DFT results

Q: What does rVV10 give for C2H6O6 (P21/c) (at 1.5 GPa) (remark: without LO-TO splitting)?
A: The highest-frequency Γ mode without LO–TO splitting is 3007 1/cm.
In experiments on C2H6O6 (P21/c) at ambient pressure, the highest zone-centre phonon is 3498 cm⁻¹ (295 K, polarized infrared reflectance).